We ran r2SCAN+rVV10 on SnTe (space group No. 62) and found that its calculated energy gap is 0.29 eV. Experiment gives SnTe (Fm-3m) a band gap of 0.2 eV. We ran r²SCAN on V$_{3}$C (space group No. 20) and found that its calculated energy gap is 0.00 eV. We ran HSE on Mg$_{5}$SeS$_{4}$ (space group No. 139) and found that its calculated energy gap is 3.53 eV. When Y$_{2}$ZrMoO$_{8}$ (space group No. 82) is calculated with r²SCAN, the calculated energy gap is 2.77 eV. When YS$_{2}$ (space group No. 12) is calculated with HSE, the calculated energy gap is 2.87 eV. When Ac$_{2}$C$_{2}$Te (space group No. 15) is calculated with r²SCAN, the calculated energy gap is 0.00 eV. We ran G0W0 with spin-orbit coupling on AgZnGaTe3 (space group Cm) and found that its calculated energy gap is 0.98 eV. We ran r²SCAN on Ti3GeC2 (space group P63/mmc) (no spin) and found that its calculated energy gap is 0.00 eV. In experiments on Ti3GeC2 (MAX phase, P63/mmc), the band gap is 0 eV (a metal, no gap). We ran DD-RSH-CAM with spin-orbit coupling on petedunnite (CaZnSi$_{2}$O$_{6}$) (space group No. 15) and found that its calculated energy gap is 8.31 eV. We ran GW (G₀W₀@r2SCAN) on HgCd2Te3 (space group Cc) and found that its calculated energy gap is 1.05 eV. We ran r²SCAN on MgSiAsP (space group No. 9) and found that its calculated energy gap is 1.53 eV. We ran r²SCAN on LiZrAs (space group No. 129) and found that its calculated energy gap is 0.00 eV. When CsLaTe$_{2}$ (space group No. 166) is calculated with HSE, the calculated energy gap is 2.21 eV. When In$_{2}$GeTe (space group No. 122) is calculated with r2SCAN+rVV10, the calculated energy gap is 0.24 eV. When NaBaBS$_{3}$ (space group No. 12) is calculated with G0W0 with spin-orbit coupling, the calculated energy gap is 4.09 eV. We ran r2SCAN+U on Li4Cr2Si3O10 (space group C2/c) and found that its calculated energy gap is 2.45 eV. We ran HSE on Ruddlesden-Popper Ba2ZrO4 (space group I4/mmm) and found that its calculated energy gap is 4.61 eV. When AgAlSeS (space group No. 9) is calculated with DD-r2SCANH with spin-orbit coupling, the calculated energy gap is 3.20 eV. When Ba$_{3}$SrCa$_{2}$Mo$_{2}$O$_{12}$ (space group No. 115) is calculated with HSE, the calculated energy gap is 3.44 eV. We ran HSE on Li$_{2}$CaI$_{4}$ (space group No. 12) and found that its calculated energy gap is 4.90 eV. We ran HSE on Ca$_{2}$Fe$_{7}$O$_{11}$ (space group No. 12) and found that its calculated energy gap is 1.05 eV. When CaCoIn$_{5}$ (space group No. 123) is calculated with GGA-PBEsol, the calculated energy gap is 0.00 eV. We ran G0W0 with spin-orbit coupling on BaLa$_{2}$S$_{4}$ (space group No. 122) and found that its calculated energy gap is 3.50 eV. We ran HSE on KGaH4 (space group Pnma) and found that its calculated energy gap is 6.24 eV. We ran HSE on LiMnH$_{3}$ (space group No. 59) and found that its calculated energy gap is 0.00 eV. When HgZn$_{2}$S$_{3}$ (space group No. 43) is calculated with HSE, the calculated energy gap is 2.15 eV. We ran r²SCAN on MnZnGe (space group No. 129) and found that its calculated energy gap is 0.00 eV. When CaAg$_{2}$Te$_{2}$ (space group No. 164) is calculated with HSE, the calculated energy gap is 1.79 eV. We ran revTPSS on TiAsTe (space group No. 71) and found that its calculated energy gap is 0.00 eV. We ran HSE on CuAl$_{5}$S$_{8}$ (space group No. 216) and found that its calculated energy gap is 2.49 eV. We ran r²SCAN on PuGa$_{4}$ (space group No. 74) and found that its calculated energy gap is 0.00 eV. We ran HSE on Cs2TiS3 (space group Cmcm) and found that its calculated energy gap is 2.28 eV.